How well do first-principles methods describe B2 TiPt (Pm-3m)?

Volume. Calculations give 16.07 Å³/atom with PW91, 15.46 Å³/atom with GGA-PBEsol, 15.73 Å³/atom with HSE, 15.11 Å³/atom with DFT-LDA, 15.55 Å³/atom with WC, 15.41 Å³/atom with AM05, 16.06 Å³/atom with GGA-PBE, 15.83 Å³/atom with r²SCAN, 15.71 Å³/atom with r²SCAN+rVV10, 16.67 Å³/atom with EAM (force field), 16.13 Å³/atom with MACE-MPA-0 (machine-learned potential), 16.76 Å³/atom with BLYP, 16.07 Å³/atom with CHGNet 0.3.0 (machine-learned potential) and 15.98 Å³/atom with r²SCAN-L. Experiment gives 16.26 Å³/atom (diffraction).

Lattice constant a. Calculations give 3.163 Å with r²SCAN, 3.178 Å with GGA-PBE and 3.14 Å with GGA-PBEsol. In the lab it is 3.192 Å (diffraction).